DFT results

With GGA-PBEsol, we obtain for Ba3Ti2Se6 [I4/mmm] (remark: without LO-TO splitting) a highest Γ-point phonon frequency of 288 cm-1. Calculations on AgAuSn2 [P4/mmm] (at the lattice parameters of AgInSn2) with HSE (remark: without LO-TO splitting) yield a highest Γ-point phonon frequency of 74 cm-1. With rVV10, we obtain for VIn3O4Cl4 [Fmm2] (remark: without LO-TO splitting) a highest Γ-point phonon frequency of 610 cm-1. With PET-OMAD-S (machine-learned potential), we obtain for MgNa2SiSe4 [I-42m] (remark: without LO-TO splitting) a highest Γ-point phonon frequency of 433 cm-1. With HSE12s, we obtain for delafossite PdCoO2 [R-3m] (uniaxial strain ∥ [0001]: +1.5%) (remark: without LO-TO splitting) a highest Γ-point phonon frequency of 764 cm-1. Experimentally, unstrained PdCoO2 (delafossite, R-3m) has a highest zone-centre phonon of 730 cm⁻¹ (single crystal). With MACE-MPA-0 (machine-learned potential), we obtain for RbCeS2 [R-3m] (+2.4% uniaxial strain along [1-100], other dimensions held) (remark: without LO-TO splitting) a highest Γ-point phonon frequency of 225 cm-1. Calculations on NbRuRhCu [Pmmm] (at the lattice parameters of NbRuNiCu) with MACE-MPA-0 (machine-learned potential) (remark: without LO-TO splitting) yield a highest Γ-point phonon frequency of 266 cm-1. With r²SCAN, we obtain for GeO2 [I-4m2] (remark: without LO-TO splitting) a highest Γ-point phonon frequency of 957 cm-1. As measured, GeO2 (rutile, P42/mnm) has a highest zone-centre phonon of 870 cm⁻¹ (single crystal, B2g, Raman). Calculations on Z-phase TaCrN [P4/nmm] with MACE-MPA-0 (machine-learned potential) (remark: without LO-TO splitting) yield a highest Γ-point phonon frequency of 407 cm-1. With MACE-MPA-0 (machine-learned potential), we obtain for WRu2Ag [Ama2] (remark: without LO-TO splitting) a highest Γ-point phonon frequency of 213 cm-1. With PET-OMAD-S (machine-learned potential), we obtain for Cs2HgSnTe4 [I-42m] (remark: without LO-TO splitting) a highest Γ-point phonon frequency of 185 cm-1. Calculations on AlB2P2Sb [P3m1] with HISS (remark: without LO-TO splitting) yield a highest Γ-point phonon frequency of 744 cm-1. Calculations on Cd3Zn2STe4 [Cm] with PET-MAD-S 1.6 (machine-learned potential) (remark: without LO-TO splitting) yield a highest Γ-point phonon frequency of 282 cm-1. Calculations on MnRhPtAl [F-43m] (at the lattice parameters of MnCoPtAl) with r²SCAN (remark: without LO-TO splitting) yield a highest Γ-point phonon frequency of 319 cm-1. With PET-OMAD-S (machine-learned potential), we obtain for KNa3Pt2H4 [P-4m2] (remark: without LO-TO splitting) a highest Γ-point phonon frequency of 2003 cm-1. With GGA-PBEsol, we obtain for CoCu8 [I4/mmm] (remark: without LO-TO splitting) a highest Γ-point phonon frequency of 244 cm-1. Calculations on BiAlSb2S6 [R3m] with SevenNet-l3i5+D3(BJ) (machine-learned potential) (remark: without LO-TO splitting) yield a highest Γ-point phonon frequency of 390 cm-1. With r2SCAN+D3(BJ), we obtain for CO2 [C2/c] (remark: without LO-TO splitting) a highest Γ-point phonon frequency of 2408 cm-1. Experiment gives CO2 (alpha-CO2 (cubic), Pa-3) a highest zone-centre phonon of 2344 cm⁻¹ (film, 65 K, infrared transmission spectroscopy). With HSE, we obtain for In2O3 [P63/mmc] (at 2 GPa) (remark: without LO-TO splitting) a highest Γ-point phonon frequency of 630 cm-1. In the lab, In2O3 (Ia-3) shows a highest zone-centre phonon of 636 cm⁻¹ (at 10 K, by Raman spectroscopy, on a single crystal). Calculations on NbRuAl [Cmcm] with MACE-MPA-0 (machine-learned potential) (remark: without LO-TO splitting) yield a highest Γ-point phonon frequency of 421 cm-1. Calculations on ZrIrCu [Cmcm] with GGA-PBEsol (remark: without LO-TO splitting) yield a highest Γ-point phonon frequency of 237 cm-1. With PET-MAD-S 1.6+D3(BJ) (machine-learned potential), we obtain for BaCu2GeSe4 [I222] (+0.75% biaxial strain in the (001) plane) (remark: without LO-TO splitting) a highest Γ-point phonon frequency of 271 cm-1. With GGA-PBEsol, we obtain for Co4NiPtGa6 [I4/mmm] (at 10 GPa) (remark: without LO-TO splitting) a highest Γ-point phonon frequency of 313 cm-1. Calculations on Pt4Cu3 [R3] with HSE (remark: without LO-TO splitting) yield a highest Γ-point phonon frequency of 197 cm-1.